Computed values

crystal & symmetry & case & theory & remark & calculated band gap [eV] & experiment \\
\hline
WTaCSi & C2/m & -1.2% biaxial strain in the (001) plane & SCAN & - & 0.00 & - \\
TaLi$_2$SbO$_6$ & R3 & - & HSE06@PBE & - & 4.96 & - \\
SnSiO$_4$ & Cmmm & -2% biaxial strain in the (001) plane & r2SCANh & - & 4.18 & - \\
AgBa$_2$Sb & Fm-3m & +1% biaxial strain in the (110) plane & HSE06@PBE & - & 0.48 & - \\
SnTiS$_4$ & - & atomically thin sheet & HSEsol & - & 0.75 & - \\
Sc$_2$O$_2$Te & I4/mmm & - & PBE0 & - & 1.26 & - \\
SnInAu$_4$ & R3 & - & PBE+D3(BJ) & - & 0.00 & - \\
Ag3Au3Sn2 & R-3m & - & AM05 & - & 0.00 & - \\
MnCaAsBr & Pmm2 & - & HSE06 & not the ground state & 0.00 & - \\
NbMo2WSe8 & Pmm2 & -1.5% biaxial strain in the (010) plane & GFN1-xTB (tight binding) & doubtful: it relaxed to a cell whose proportions differ from the given one's by over 8% & 0.00 & - \\
HfGeTe4 & Cmc21 & +0.75% biaxial strain in the (010) plane & HSE06@PBE & - & 0.56 & unstrained HfGeTe4 (Cmc21): band gap 0.6 eV (UV-vis-NIR absorption) \\
TiSi$_3$O$_8$ & C2/m & on the lattice of GeSi3O8 & HSE06 & - & 3.59 & - \\
BaTiO3 & Amm2 & +3% uniaxial strain along [010] & r2SCAN & - & 3.06 & BaTiO3 (perovskite): band gap 3.2 eV (approximate, undoped) \\
MgGeN$_2$ & P3m1 & +1% biaxial strain in the (0001) plane, other dimensions held & GW (G₀W₀@PBE) & - & 1.10 & MgGeN2 (Pna21): band gap 4.28 eV (film, optical transmittance) \\
Mo$_2$S$_3$Se & - & atomically thin sheet & r2SCAN+rVV10 & - & 1.67 & - \\
Zn4SSe2Te & Pm & - & HSE06@PBE & - & 1.50 & - \\